Simulation summary

r²SCAN+D3 gives OsSe2 (space group Pa-3) a formation energy of -0.30 eV per atom. In the lab, OsSe2 (Pa-3) shows a formation enthalpy of -28.7 kcal/mol (298 K). BLYP predicts that tetragonal BiOI (space group P4/nmm) (remark: it relaxed far from the starting structure) has a highest phonon at Γ with LO-TO splitting of 443 cm⁻¹. r²SCAN+D3 gives VAgK2S4 (space group Fddd) a lattice constant a of 5.764 Å, a lattice constant b of 12.790 Å and a lattice constant c of 21.884 Å. Experimentally, VAgK2S4 (Fddd) has a = 5.807, b = 12.939, c = 22.296 Å (diffraction, on the paper's own axes). PBE0 gives BIBO (BiB3O6) a lattice constant a of 6.911 Å, a lattice constant b of 5.385 Å, a lattice constant c of 6.595 Å and a cell angle β of 105.39 degrees. Experimentally, it has a = 7.12, b = 4.995, c = 6.508 Å (four-circle X-ray diffraction, on the paper's own axes). revTPSS gives euclase (BeAlSiO5H) an elastic constant C33 of 305 GPa, an elastic constant C44 of 100 GPa and an elastic constant C66 of 77.9 GPa. revPBE predicts that Ni5Pr (space group P6/mmm) (remark: 4f moments left out) has a net magnetic moment of 0.26 μB per atom. r²SCAN+D3 gives hcp Tc an isotropic shear modulus of 137 GPa, an isotropic Young's modulus of 361 GPa, an isotropic Poisson's ratio of 0.316, an elastic constant C11 of 522 GPa, an elastic constant C12 of 262 GPa and an elastic constant C13 of 197 GPa. When Tc (P63/mmc) is measured, the shear modulus is 124 GPa (hcp, polycrystal, 78 K), the Young's modulus is 328 GPa (hcp, polycrystal, 78 K) and the Poisson's ratio is 0.31 (hcp). DFT (r2SCAN) gives ZrSiO4 (space group I41/amd) an electronic permittivity of 3.86. In the lab, ZrSiO4 (I41/amd) shows an electronic permittivity of 3.84 (zircon, at optical frequencies, approximate).